Simulation summary

Crystal	Symmetry	System	Method	Remark	Theoretical widest band gap in the vicinity of the Fermi level [eV]	Theoretical HOMO-LUMO energy gap ΔEHL [eV]	experiment
ilmenite-type NbLiO3	No. 148	-	DD-RSH-CAM	-	6.920	6.920	NbLiO3 (ferroelectric, R3c): optical gap 3.78 eV (direct, optical absorption)
Al2MgGeN4	No. 6	-	DD-PBE0	-	4.161	4.161	-
CrSbSe3	Pnma	Sn substituting for Sb, 1 in 8	r2SCAN meta-GGA	-	0.743	0.000	undoped CrSbSe3 (Pnma): band gap 0.7 eV (polycrystal, resistivity against temperature)
Zn2Si3O8	No. 12	S substituting for O (S_O) (site 1 of 4), on 1 of 24 sublattice sites	HISS	-	5.734	5.734	-
AlIrTiMg	No. 216	Tl substituting for Al (Tl_Al), 6.25% Tl-doped	DD-RSH-CAM	-	1.334	1.334	-
In3BN4	P-43m	Ge substituting for B, 1 in 8	HSE06 hybrid DFT	-	0.638	0.000	-
Zn2Sn3CdO6	No. 8	neutral O interstitial (O_i), 24-atom host supercell	vdW-DF-cx	-	1.546	1.546	-
MgCd2SeTe2	C2	-	HSE06 hybrid DFT	-	1.268	1.268	-
thortveitite-type In2Ge2O7	-	Si substituting for Ge (Si_Ge), on 1 of 6 sublattice sites	DD-RSH-CAM	-	5.695	5.695	undoped In2Ge2O7 (C2/m): band gap 4.43 eV
CuPN2	No. 122	-	GGA-PBEsol	-	1.765	1.765	-
GaIn5TeSe5	No. 156	neutral antisite Ga on the In sublattice (Ga_In) (site 4 of 5), 36-atom host supercell	evGW0@r²SCAN	-	1.242	1.242	-
Al3In4P4As3	No. 1	-	revM06	-	3.201	3.201	-
ZnAg2GeTe4	No. 82	Si substituting for Ge (Si_Ge), on 1 of 4 sublattice sites	HSE06 hybrid DFT	-	1.028	1.028	-
Bi2CuCsS4	No. 11	Se substituting for S (Se_S) (next to 4 Bi), on 1 of 16 sublattice sites	DD-RSH-CAM+SOC	doubtful: the cells may differ in a second way, such as a distortion that only some of them made, so their differences needn't come from the stated change	0.760	0.760	-
Cd6SeTe5	No. 1	-	HSE06 hybrid DFT	-	1.373	1.373	-
LuWO4Cl	P-1	-	HISS	-	5.344	5.344	-